Computed values

B3LYP predicts that MgO in Fm-3m has a computed smallest direct gap of 6.941 eV. In the lab, it shows a band gap of 7.6 eV.
DFT (LDA) gives wurtzite boron arsenide in P6_3mc, #186 an average electron effective mass of 0.31 mₑ.
DFT-r2SCAN predicts that AuGa2 in Fm-3m has a volume of 19.0 Å^3/atom. In experiments on it, the volume is 18.57 Å³/atom (diffraction).
DFT-PBEsol predicts that zircon-type LuVO4 in I41/amd (remark: without LO-TO splitting) has a highest Γ-point phonon frequency of 905 cm-1. Measurements on it find a highest zone-centre phonon of 901 cm⁻¹ (Raman).
DFT (LDA) predicts that rock-salt CaTe in Fm-3m (at 4 GPa) has a volume of 28.0 Å^3/atom. When CaTe (Fm-3m) at ambient pressure is measured, the volume is 31.93 Å³/atom (diffraction).
WC gives Be4TeSe3 in P-43m, #215 (remark: doubtful: it includes the strain energy of another functional's geometry) a mixing energy relative to BeTe and BeSe in the F-43m structure of 30.30 meV atom⁻¹.
DFT-PBEsol gives C15 Zn2Hf in Fd-3m, #227 a volume of 15.8 Å^3/atom. In experiments on it, the volume is 16.34 Å³/atom (diffraction).
GW (G0W0 from PBE) gives MgNaAs in P4/nmm, #129 (-1% biaxial strain parallel to (001)) a computed smallest direct gap of 1.921 eV.
optB88-vdW predicts that GaYN2 in P-4m2, #115 has a computed band-gap energy of 0.39 eV.
DFT (LDA) predicts that AlB2-type titanium diboride in P6/mmm, #191 has a near-Fermi-level density of states (DOS, window half-width ≈ 0.2 eV) of 0.127 states/eV per atom.
DFT-PBEsol gives PdAg2Sn in Fm-3m a formation energy per atom of -0.11 eV/atom.
WC predicts that Zr4CN3 in P4/mmm, #123 has a formation energy per atom of -1.72 eV/atom.
DFT (LDA) predicts that CSi5 in I-4m2, #119 has a formation energy per atom of 0.24 eV/atom.
DFT-PBEsol predicts that hcp scandium (under an applied pressure of 4.5 GPa) has a resistivity–mean free path product in the basal plane of 12.76 10⁻¹⁶ Ω m² and a ρ0λ along c of 4.729 10⁻¹⁶ Ω m².
DFT (LDA) predicts that indium(III) phosphide (uniaxially strained by +1% along [111]) has a minimum optical phonon frequency ω_min at the Γ point (imaginary modes negative) of 306.1 cm-1.
PET-OMAD-S+D3(BJ) (machine-learned potential) gives cubic double perovskite barium zinc tungstate a mean κ_lat (T = 300 K) of 4.568 W/mK and an average lattice thermal conductivity of the isotopically pure crystal at room temperature of 4.598 W/mK.